Calculated properties

Compound & Symmetry & experimental value & Theory & Result \\
\hline
CuVO$_{4}$ & #74 & - & strained cells' stresses (r2SCAN+U+rVV10) & longitudinal modulus used as AMSET input 171 GPa \\
Sc2HfSe4 & Cmmm & - & the Boltzmann equation for a metal (on r2SCAN's electron-phonon coupling, with PBEsol's spin-orbit correction) & r2SCAN electron mean free path at 300 K, including any spin-orbit correction 2.9 nm; phonon contribution to the electrical resistivity at 300 K 64.84 μΩ cm; r2SCAN square-wire resistivity ρ (w = 8 nm, T = 300 K, any SOC correction included) 61.1 μΩ cm; r2SCAN Drude scattering time τ of electrons at 300 K, including any SOC correction 4.9 fs; maximum-to-minimum directional resistivity ratio from r2SCAN with any spin-orbit coupling correction 1.72; ρ$_{ph}$(300 K) along the best-conducting direction (r2SCAN, SOC-corrected where applicable) 47.26 μΩ cm \\
(210) ZrPtGe surface & #62 & - & r2SCAN & WF 4.35 eV \\
Ta$_{5}$Si$_{3}$N & #193 & - & r2SCAN, from the Fermi surface & average plasma frequency 3.76 eV \\
2H-CuScO2 & P63/mmc & CuScO2 (3-layer polytype, R-3m): optical gap 3.88 eV (powder, UV-vis absorption spectra) & r2SCANh & calculated smallest direct band-gap energy E$_{g}$,dir 3.39 eV; density ρ 4.60 g/cm^3; decomposition energy (negative if stable) 0 meV atom⁻¹ \\
SiS & #36 & SiS (phase not stated): density 1.853 g/cm³ (288 K) & r2SCAN+rVV10 & density ρ 2.26 g/cm^3; decomposition energy (negative if stable) 75 meV atom⁻¹; cohesive energy 4.43 eV atom⁻¹ \\
Ag$_{2}$CdGeS$_{4}$ & #31 & density 4.8334 g/cm³ (orthorhombic, Pmn2_1, X-ray density) & r2SCAN & density ρ 4.78 g/cm^3; decomposition energy (negative if stable) -10 meV atom⁻¹; cohesive energy 3.24 eV atom⁻¹ \\
(11-1) BiTeS$_{3}$ surface & #11 & - & r2SCAN+rVV10 & γ$_{surf}$ 0.03 J/m2 \\
(01-11) K$_{2}$SO$_{3}$ surface & #164 & - & r2SCAN+rVV10 & γ$_{surf}$ 0.43 J/m2 \\
Au2S3 & Fdd2 & - & TASK & calculated VBM–CBM gap 1.69 eV \\
CsAg$_{3}$Se$_{2}$ & #12 & - & r2SCAN+rVV10 & bulk modulus B$_{0}$ 36 GPa \\
Ba$_{2}$Ca$_{2}$Bi$_{2}$S & #139 & - & HSE06 & net spin moment 0.00 μ_B/atom \\